Simulation summary

Hf3ReS8 in P-6m2, In substituting for Hf (site 1 of 2), 1 in 9 by PBE+D3(BJ) → mean density of states in a window of roughly ±0.4 eV centred on E_F 0.371 states/eV per atom
SiGe in Pmma, (001) slab, film thickness: 16.8 Å, termination: H by PBEsol (remark: doubtful: it includes the strain energy of another functional's geometry) → surface energy γ relative to the bulk crystal and gas-phase H2 0.572 J/m^2
LuAuGe in P6_3mc, (11-20) slab, 6.5 Å thick film by r2SCAN → mean density of states in a window of roughly ±0.2 eV centred on E_F 0.474 states/eV per atom
1T-TiSe2 in P-3m1, sheet, 4 layers by SCAN (remark: doubtful) → work function Φ 5.46 eV
Ti in Fm-3m, neutral B interstitial, 27-atom cell by r2SCAN → mean density of states in a window of roughly ±0.4 eV centred on E_F 1.411 states/eV per atom
K2PtC2 in P-3m1, (11-20) slab, 7.6 Å thick film by TPSS → theoretical E_gap 0.40 eV
In2B3AlAs6 in Cm by PBEsol → E_f 0.10 eV atom⁻¹
TiSi in Cmmm, (010) surface, 8.4 Å film by PBE → work function Φ 3.58 eV
HCdOCl in P6_3mc, neutral native Cd interstitial, relative to the pure elements, supercell of 32 atoms by PBEsol → energy of formation 2.21 eV
MgAl2TiO6 in P-3m1, Li atom occupying a Mg lattice site, 1/4 substitution by r2SCAN → theoretical HOMO-LUMO energy gap ΔE_HL 0.000 eV
CuAu in C2/m by PBE+D3(BJ) (remark: doubtful: it includes the strain energy of another functional's geometry) → E_f 0.01 eV atom⁻¹; vs measured: CuAu (P4/mmm): formation enthalpy = -18 kJ/mol, or -0.0932 eV per atom (at 320 K, by liquid tin solution calorimetry)
pyrite-type zinc diselenide, I atom occupying a Se lattice site, 1/16 substitution by PBEsol → unit cell dimension a 6.286 Å, average nearest-neighbor distance at the 4-coordinate dopant site 2.792 Å, change in cell volume per atom 2.568 %
B20 cobalt monosilicide in P2_13, (001) slab, 8.8 Å thick film by PBE+D2 (remark: doubtful: it includes the strain energy of another functional's geometry) → specific surface energy 2.60 J/m^2
barium hexafluorogermanate in R-3m, (11-20) slab, 3.7 Å thick film by PBE → specific surface energy 0.23 J/m^2
alpha-gallium nitride, Pb atom occupying a Ga lattice site, 1/18 substitution by PBE → total spin magnetic moment of the cell 0.926 Bohr magnetons, largest local spin magnetic moment μ_spin 0.176 Bohr magnetons
Na3In2CoO6 in C2/m, (010) slab, 14.1 Å thick film by HSE06 → theoretical minimum direct band gap 2.957 eV
orthorhombic ruthenium diboride, neutral native B interstitial, supercell of 24 atoms, under ruthenium-rich conditions by r2SCAN → energy of formation 3.60 eV
Si7GeC3Sn3 in Cm by PBE → Ge–neighbour distance averaged over the 4 closest atoms 2.244 Å, C–neighbour distance averaged over the 4 closest atoms 2.033 Å
In2PSb in P-4m2, Sn atom occupying an In lattice site, 12.5% Sn doping by PBE → unit cell dimension a 4.478 Å, lattice constant c 6.320 Å, average nearest-neighbor distance at the 4-coordinate dopant site 2.774 Å, change in cell volume per atom 1.434 %
In4AlGaN6 in Cm by PBE → Ga–neighbour distance averaged over the 4 closest atoms 1.999 Å, Al–neighbour distance averaged over the 4 closest atoms 1.947 Å
Sc2SiGeO7 in Cm by SevenNet-l3i5 (machine-learned potential) → bulk modulus B 147 GPa
rock-salt vanadium carbide in Fm-3m, (001) slab, 6.3 Å thick film by PET-MAD-S 1.6 (machine-learned potential) → specific surface energy 1.27 J/m^2; vs measured: VC (Fm-3m): mean surface energy = 1.35 J/m²
HfVN2 in P-6m2, neutral native Hf interstitial, 32 atoms per supercell by PBEsol → mean density of states in a window of roughly ±0.4 eV centred on E_F 0.575 states/eV per atom
manganese in Fm-3m, (001) slab, 3.5 Å thick film by PET-OMat-S (machine-learned potential) → specific surface energy 2.36 J/m^2
TaWS3Se in C2/m by rev-vdW-DF2 (remark: doubtful) → mean density of states in a window of roughly ±0.4 eV centred on E_F 0.438 states/eV per atom
SiGeS2Se2, Sb substituting for Ge in a sheet, 25% Sb by PBE+D3 → mean density of states in a window of roughly ±0.4 eV centred on E_F 0.138 states/eV per atom
fcc copper, (311) slab, 9.7 Å thick film by PBE (remark: doubtful: it includes the strain energy of another functional's geometry) → specific surface energy 1.49 J/m^2; vs measured: Cu (Fm-3m): mean surface energy = 1.78 J/m²
yttrium tantalate in P2_1, (100) slab, 10.2 Å thick film by HSE06@PBE → theoretical E_gap 4.81 eV; vs measured: YTaO4 (phase not stated): optical gap = 5.1 eV (undoped, absorption and luminescence spectra)
NaCl-type sodium bromide, (110) slab, 4.2 Å thick film by PBE (remark: doubtful: it includes the strain energy of another functional's geometry) → specific surface energy 0.21 J/m^2; vs measured: NaBr (Fm-3m): surface energy = 0.178 J/m² ((001) face, extrapolated to 0 K, cleavage or contact angle)
Ag3Cu3Sn2 in Pmm2, Cd atom occupying an Ag lattice site (site 1 of 2), with 16.7% cadmium and -0.75% equibiaxial strain parallel to (100) in the ordered crystal's frame by LDA → mean density of states in a window of roughly ±0.4 eV centred on E_F 0.247 states/eV per atom
Li2PdH4 in I4/mmm, (101) slab, 11.0 Å thick film by HSE06 → electron affinity 3.44 eV
delta-Ni2Al3 in P-3m1 by PBE → mean density of states in a window of roughly ±0.2 eV centred on E_F 0.270 states/eV per atom